- CdP2 (cadmium diphosphide) (space group C222_1, no. 20): HSEsol theoretical direct gap Eg^dir 2.16 eV, calculated density 4.17 g/cm3; vs observed: CdP2 (P43212): band gap = 2.02 eV (single crystal, 293 K); CdP2 (tetragonal): density = 4.19 g/cm³
- Al2MgKP3 (space group P6_3mc, no. 186): HSE06 theoretical direct gap Eg^dir 2.35 eV, calculated density 2.21 g/cm3, energy relative to competing phases 109 meV per atom
- PdCl2 (palladium dichloride) (space group Pnnm, no. 58): HSE06 theoretical direct gap Eg^dir 2.71 eV
- HoTlS2 (space group R-3m, no. 166): HSE06 (remark: 4f levels left out) theoretical direct gap Eg^dir 3.23 eV
- La2Po5O13 (space group I-4m2, no. 119): HSE06 theoretical direct gap Eg^dir 3.81 eV, theoretical band gap with SOC 2.02 eV, calculated density 8.71 g/cm3, energy relative to competing phases 150 meV per atom
- AlGa2N3 (space group P3m1, no. 156): HSE06 theoretical direct gap Eg^dir 3.48 eV; vs observed: AlGa2N3 (alloy, P63mc): band gap = 4.09 eV (film, photoluminescence peak)
- PbGa2Al2O7 (space group C2/c): HSE06 theoretical direct gap Eg^dir 4.91 eV
- ThIn2F6 (space group P-62m, no. 189): HSE06 theoretical direct gap Eg^dir 3.00 eV
- CdAsP (space group I2_12_12_1, no. 24): HSE06 theoretical direct gap Eg^dir 1.78 eV
- alpha-dysprosium disilicate: HSE06 (remark: 4f levels left out) theoretical direct gap Eg^dir 6.61 eV
- KZnCrO4F (space group P-1): HSE06 theoretical direct gap Eg^dir 4.04 eV
- HfS2 (space group P63/mmc): HSE06 theoretical direct gap Eg^dir 1.83 eV
- HgGaAlGeAs4 (space group I-4): HSE06 theoretical direct gap Eg^dir 0.89 eV
- ZnBe13S15 (space group P3m1): HSE06 theoretical direct gap Eg^dir 1.60 eV
- In2Rh2NbTaLi2 (space group P-4m2, no. 115): HSEsol theoretical direct gap Eg^dir 1.31 eV, calculated density 9.92 g/cm3, energy relative to competing phases 11 meV per atom
- wurtz-stannite CdAg2GeS4: r²SCANh theoretical direct gap Eg^dir 1.74 eV, theoretical band gap with SOC 1.73 eV, calculated density 4.78 g/cm3, energy relative to competing phases -11 meV per atom; vs observed: density = 4.8334 g/cm³ (orthorhombic, Pmn2_1, X-ray density); CdAg2GeS4 (Pna21): optical gap = 2.32 eV (at an unstated temperature, by diffuse reflectance spectroscopy); CdAg2GeS4 (Pna21): band gap = 2.32 eV (UV/vis/NIR diffuse reflectance)
- AgNaSb2 (space group P2_12_12_1, no. 19): HSE06 theoretical direct gap Eg^dir 0.86 eV, calculated density 5.56 g/cm3, energy relative to competing phases -18 meV per atom
- Zn3NF3 (space group Pm-3m, no. 221): HSE06 theoretical direct gap Eg^dir 4.48 eV
- GaCdKAs2 (space group Pnma, no. 62): HSE06+D3 theoretical direct gap Eg^dir 0.47 eV, calculated density 5.10 g/cm3, energy relative to competing phases 46 meV per atom
- Ga19Sb15P4 (space group R3, no. 146): HSE06 theoretical direct gap Eg^dir 1.01 eV
- Bi2O3 (bismuth trioxide) (space group Pbcn, no. 60): HSE06 theoretical direct gap Eg^dir 3.10 eV, theoretical band gap with SOC 2.90 eV, calculated density 8.36 g/cm3, energy relative to competing phases 10 meV per atom; vs observed: Bi2O3 (bismite, P21/c): density = 9 g/cm³; Bi2O3 (α, monoclinic, P21/c): band gap = 2.85 eV; Bi2O3 (β, tetragonal, P-421c): band gap = 2.58 eV
- Rb2ZrAs2 (space group P42/mcm): HSE06 theoretical direct gap Eg^dir 1.12 eV
- Cs4Zn2SnGeTe8 (space group P-1): HSE06 theoretical direct gap Eg^dir 1.23 eV, theoretical band gap with SOC 1.09 eV
- Rh3IrS6 (space group P-1): HSE06 theoretical direct gap Eg^dir 1.22 eV